Calculated properties

intermetallic Ta₃W₂Mo (P2/m, #10) was studied in N12, where its volume per atom equals 17 Å³/atom.

Within r2SCAN, NbFeP (niobium iron phosphide) (F4̄3m, #216) (on the lattice of NbFeAs) is found to have a largest local magnetic moment (spin contribution) of 0.000 μ_B.

Within LDA, CsRbHOI (Cm, #8) (remark: doubtful: it includes the strain energy of another functional's geometry) is found to have a heat of formation of -1.6 eV atom⁻¹.

Al2B3P4Sb (R3m) was studied in LDA, where its volume per atom equals 16 Å³/atom.

BaAl₂O₄ (barium aluminum oxide) (P6₃22, #182) was studied in B1WC, where its calculated minimum direct band gap equals 5.610 eV. Experiment gives BaAl2O4 (P63) an optical gap of 6.5 eV (roughly, at 10 K, by ultraviolet excitation spectroscopy, on a powder).

AgGeSiAs2P (P1) was studied in PBEsol, where its density of electronic states g(E) within roughly 0.4 eV on either side of the Fermi level equals 0.192 states/eV per atom, its maximum phonon frequency at Γ (simulation cell) equals 392.6 1/cm and its mixing energy relative to AgGeSiP₃ and AgGeSiAs₃ in the Cm structure equals 8.224 meV atom⁻¹.

In₂SiO (R3̄m, #166) was studied in r2SCAN (remark: doubtful), where its density of electronic states g(E) within roughly 0.2 eV on either side of the Fermi level equals 0.287 states/eV per atom.

Within RPA@r2SCAN, K₂TeBr₄ (I4/mmm, #139) is found to have a heat of formation of -1.4 eV atom⁻¹.

Ca₄NPSe (Cmcm, #63) was studied in PBEsol, where its me* equals 0.36 mₑ.

Within rVV10, HgCd2Zn3Te6 (P3m1) is found to have a volume per atom of 33 Å³/atom.

Within r2SCAN, ScSbSe (P4/nmm, #129) (+4.5% uniaxial strain along [001]) is found to have a lattice constant a of 3.834 Å, a c-axis length of 10.29 Å, a D_calc of 5.394 g/cm^3, a mean distance to the closest neighbouring atom of 2.802 Å, a shortest bond length from Sb to its first coordination sphere of 2.981 Å and a maximum first-shell Sb–neighbour separation r_max of 3.179 Å.

Pb2AlTaO6 (Fm-3m) was studied in GAM, where its second-order elastic constant C44 equals 108.8 GPa, its Voigt-Reuss-Hill Poisson ratio ν_VRH equals 0.291, its polycrystalline longitudinal sound velocity equals 5.302 km s⁻¹, its aggregate shear-wave velocity VS equals 2.880 km s⁻¹ and its θD^el equals 411.3 K.

Within HSE06, intermetallic Ti₂Au (I4/mmm, #139) is found to have a lowest optical phonon frequency at Γ (imaginary shown as negative) of 121.5 1/cm.

Within r2SCAN, C₃S₂ (Cmce, #64) is found to have a calculated electronic band gap of 2.3 eV.

Within r2SCAN, Rb₂NaAsF₆ (Fm3̄m, #225) is found to have a volume per atom of 16 Å³/atom.

Within HSE06, InAl₃N₄ (indium aluminum nitride) (R3m, #160) (+3.6% biaxial strain in the (0001) plane, other dimensions held) is found to have a calculated electronic band gap of 2.4 eV.

Within HSE06, MgCd₂ZnSO₃ (Pm, #6) is found to have a heat of formation of -1.4 eV atom⁻¹.

HfMo₂Si₆ (hafnium molybdenum silicide) (C222, #21) was studied in PBEsol (remark: doubtful), where its electron-phonon coupling parameter equals 0.263 and its electronic mean free path ℓ at 300 K equals 7.563 nm.

Ga₃P₂As (P3m1, #156) (+3% biaxial strain in the (0001) plane, other dimensions held) was studied in PBEsol, where its calculated minimum direct band gap equals 0.726 eV.

Within AM05, Ge3Si11 (R3m) is found to have a calculated minimum direct band gap of 1.200 eV.

Sc₂Co₅IrB₄ (scandium cobalt iridium boride) (Cmmm, #65) was studied in HSE06, where its K0 equals 247 GPa.

La₆IrO₁₂ (lanthanum iridium oxide) (R3̄, #148) was studied in MACE-MPA-0+D3(BJ) (machine-learned potential), where its lowest optical phonon frequency at Γ (imaginary shown as negative) equals 85.21 1/cm.

Within rev-vdW-DF2, HgGaBr (mercury gallium bromide) (P3m1, #156) is found to have a K0 of 16 GPa.

ZnCN₂ (R3̄m, #166) was studied in PBEsol, where its calculated minimum direct band gap equals 3.277 eV.